First-principles data

| formula | space group | system | functional | remark | result | experiment |
|---|---|---|---|---|---|---|
| GaAgTe2 | I-42d, No. 122 | - | r2SCAN0 | - | net spin moment 0.0 Bohr magnetons per atom | - |
| BaV4O9 | P2/c | - | r2SCAN+U | - | modulus of rigidity (G) 52.5 GPa; elastic modulus 132 GPa | - |
| Ni3Hf4P8 | P-4m2, No. 115 | - | the RPA on a reaction (on r2SCAN's orbitals, with some energies from r2SCAN) | from its rivals and with the correction of another form of a product | RPA average voltage vs. Li down to 0.05 V 0.65 V | - |
| ZnTe | P6_422, No. 181 | - | r2SCAN+rVV10 | - | formation energy -0.4 eV/atom | ZnTe (zincblende, F-43m): formation enthalpy = -119.2 kJ/mol (298 K) |
| Nb5TiC6 | C2/m, No. 12 | - | DFT-r2SCAN | - | net spin moment 0.0 Bohr magnetons per atom | - |
| A7 Sb | - | - | HSE06 with spin-orbit coupling | - | HSE06 energy gap without minus with spin-orbit interaction 0.00 eV; band gap calculated using HSE06 without spin–orbit coupling 0.00 eV | - |
| ZrTaP | Pnma | (101) surface | r2SCAN+rVV10 | - | work function φ 3.7 eV | - |
| GeI3 | R-3, No. 148 | - | DFT-HSE06 | - | calculated minimum direct energy gap 2.78 eV | - |
| LiH2PO4 | Pna2_1, No. 33 | - | DFT-r2SCAN | - | modulus of rigidity (G) 20 GPa; elastic modulus 51 GPa | - |
| Y2SeS2 | Immm, No. 71 | - | DFT-r2SCAN | - | net spin moment 0.0 Bohr magnetons per atom | - |
| Fe11Co5 | P4/mmm | - | DFT-r2SCAN | - | calculated density 8.25 g/cm3; decomposition energy ΔEd (compound minus competing phases) 4 meV per atom; E_coh per atom 4.84 eV/atom; density of states at the Fermi level 0.39 per eV per atom | - |
| Th2TcAl3 | P63/mmc | compare: mixture | DFT-PBEsol | - | V0 (PBEsol) 20.03 A^3/atom; PBEsol formation enthalpy ΔHf at 0 K -0.425 eV/atom | - |
| delafossite ScCuO2 | R-3m, No. 166 | - | DFT-r2SCAN | - | V/N 13 A^3/atom | volume = 12.75 Å³/atom (diffraction) |
| Bi2SnIn2 | P-1, No. 2 | - | r2SCAN+rVV10 | - | formation energy 0.0 eV/atom | - |
| Sr2MgTeO6 | C2/m | - | DFT-HSE06 | - | calculated minimum direct energy gap 4.58 eV; bandgap calculated with spin–orbit coupling (SOC) 4.59 eV | - |
| K2CuC2O6 | Fdd2, No. 43 | transition: Curie | HSE06 fit to orders | - | mean-field Curie temperature from HSE06 energy mapping 7 K; HSE06 Weiss constant from a fit to ordered spin states 7 K; width of the magnon spectrum from mapping HSE06 energies of magnetic orders onto a spin model 8 meV; spin-wave stiffness constant from a fit to HSE06 energies of magnetic configurations 13 meV Å² | - |